Q: What does HSE06 give for CdAgRb$_{2}$Cl$_{5}$ in Cmc2$_{1}$, no. 36?
A: The calculated VBM–CBM gap is 3.68 eV.

Q: What does r2SCAN give for Ac$_{2}$InS$_{5}$H in Cmc2$_{1}$, no. 36?
A: The electric field gradient V$_{zz}$ at In is 2.90 ×10²¹ V/m², the EFG asymmetry (In) is 0.59, the absolute value of eQV_zz/h at the indium nucleus is 54.1 MHz, the highest In NQR frequency is 8.76 MHz, the electric field gradient V$_{zz}$ at H is 2.17 ×10²¹ V/m² and the EFG asymmetry (H) is 0.00.

Task: estimate the r2SCAN shifted to the HSE06 gap result for Ca$_{3}$Be$_{6}$B$_{5}$O$_{16}$F in P6$_{3}$/m, no. 176.
Answer: refractive index n (λ → ∞) 1.66, high-frequency dielectric constant ε$_{∞}$ 2.75, refractive index at 589 nm 1.67, long-wavelength Δn 0.031, 589 nm birefringence 0.032 and constringence 91

Q: What does r2SCAN+rVV10 give for C5H6O2S3Se in P21/c?
A: The per-atom electron population of the occupied Se(4p) states is 4.2, the VBM-referenced center of mass of the occupied Se 4p partial DOS is -1.39 eV, the per-atom electron population of the occupied S(3p) states is 3.0 and the VBM-referenced center of mass of the occupied S 3p partial DOS is -4.36 eV.

Q: What does r2SCAN give for Lu$_{3}$BC$_{3}$ in Cmcm, no. 63?
A: The DOS at the Fermi level is 0.11 per eV per atom.

Task: estimate the r2SCAN result for K3LiZn2F9 in P-3m1.
Answer: site-projected magnetic moment of Zn 0.17 μ_B

Task: estimate the HSE06 result for Nb$_{3}$YSe$_{6}$ in P6$_{3}$/mcm, no. 193.
Answer: calculated VBM–CBM gap 0.73 eV

Q: What does r2SCAN+U give for Na5Co3F14 in P21/c?
A: The nearest-neighbour bond length d(Co–F) is 1.84 Å and the nearest-neighbour bond length d(Na–F) is 2.23 Å.

Task: estimate the r2SCAN result for Pu$_{2}$AgRb$_{3}$O$_{9}$ in P-3m1, no. 164.
Answer: effective mass of holes in the a–b plane 6.2 mₑ and c-axis hole mass m$_{h}$,c 3.5 mₑ

Q: What does r2SCAN give for AlZr$_{4}$Ge in P4/mcc, no. 124?
A: The absolute value of eQV_zz/h at the aluminum nucleus is 4.75 MHz, the highest Al NQR frequency is 1.42 MHz, the electric field gradient V$_{zz}$ at Ge is 13.6 ×10²¹ V/m², the EFG asymmetry (Ge) is 0.00, the absolute value of eQV_zz/h at the germanium nucleus is 64.5 MHz and the highest Ge NQR frequency is 10.7 MHz.

Task: estimate the r2SCAN+rVV10 result for Li2InAlTe4 in I-4.
Answer: volume per atom 31.1 Å³ per atom

Q: What does r2SCAN+U give for SrCo$_{2}$As$_{2}$O$_{8}$ in R-3, no. 148?
A: The per-atom electron population of the occupied Co(3d) states is 7.2, the VBM-referenced center of mass of the occupied Co 3d partial DOS is -2.59 eV, the per-atom electron population of the occupied As(4s) states is 0.5, the VBM-referenced center of mass of the occupied As 4s partial DOS is -9.35 eV, the per-atom electron population of the occupied As(4p) states is 1.2 and the VBM-referenced center of mass of the occupied As 4p partial DOS is -5.54 eV.

Task: estimate the r2SCAN result for YScZn2Sn2 in P63/mmc.
Answer: R at λ = 450 nm 52 %, R at λ = 550 nm 53 %, R at λ = 633 nm 55 % and R at λ = 650 nm 57 %

Q: What does r2SCAN give for HfBiSbO$_{6}$ in P-31c, no. 163?
A: The volume per atom is 13.8 Å³ per atom.

Task: estimate the r2SCAN result for Mn$_{2}$YP$_{2}$ in I4/mmm, no. 139.
Answer: unscreened free-electron (Drude) plasma energy 2.42 eV, energy of the lowest plasmon mode 18.22 eV, solar-weighted absorptance of an optically thick sample 48 %, visible light transmission (VLT) through a 10 nm film 30 % and interband ε$_{2}$ averaged over 800–2500 nm 32

Task: estimate the r2SCAN+rVV10 result for C8H11ClOPtS in P-1.
Answer: volume per atom 10.6 Å³ per atom
Experiment gives C8H11ClOPtS (P-1) a volume of 11.32 Å³/atom (293 K, diffraction).

Q: What does r2SCAN+rVV10 give for Pa$_{3}$TeBr$_{7}$ in P3m1, no. 156?
A: The nearest-neighbour bond length d(Pa–Br) is 2.87 Å and the nearest-neighbour bond length d(Pa–Te) is 3.04 Å.

Q: What does r2SCAN give for Ag$_{2}$SrGeSeS$_{3}$ in P1, no. 1?
A: The K/μ is 2.63, the longitudinal speed of sound is 3.70 km s⁻¹, the speed of sound (transverse waves) is 1.86 km s⁻¹, the average elastic wave velocity v$_{m}$ is 2.08 km s⁻¹, the Debye temperature is 217 K and the κ$_{min}$ is 0.50 W/mK.

Task: estimate the r2SCAN result for Sc12Co5Sn in Immm.
Answer: volume per atom 19.5 Å³ per atom

Q: What does r2SCAN+U give for Mn$_{3}$Fe$_{2}$CrP$_{6}$O$_{24}$ in P1, no. 1?
A: The splitting between the top valence band and the next same-spin band is 0.40 eV and the energy separation between the spin-up and spin-down valence-band maxima is 0.09 eV.

Q: What does r2SCAN+U give for Mn$_{2}$ZnTl$_{3}$F$_{9}$ in P-3m1, no. 164?
A: The conduction-band density-of-states effective mass is 1.1 mₑ, the CB effective density of states at 300 K is 3e+19 cm⁻³, the separation between the lowest conduction band and the next one of the same spin is 0.98 eV, the hole eff. mass is 21 mₑ, the valence band DOS mass is 31 mₑ and the hole effective density of states (Nv) at 300 K is 4.4e+21 cm⁻³.

Task: estimate the r2SCAN+U shifted to the HSE06 gap result for FeCsSbF$_{6}$ in P1, no. 1.
Answer: principal index of refraction at λ = 589 nm with vibration direction 38° from c 1.55, refractive index at 589 nm in a direction 49° from the a axis 1.60 and refractive index at 589 nm in a direction 55° from the a axis 1.62

Task: estimate the r2SCAN result for BiMg$_{5}$Y$_{6}$ in Immm, no. 71.
Answer: average QTAIM atomic volume of Y 22.8 Å3, average QTAIM atomic volume of Mg 29.4 Å3 and average QTAIM atomic volume of Bi 45.7 Å3

Q: What does r2SCAN give for CuSeF in P2/m, no. 10?
A: The magnetic moment per atom is 0.00 μB per atom.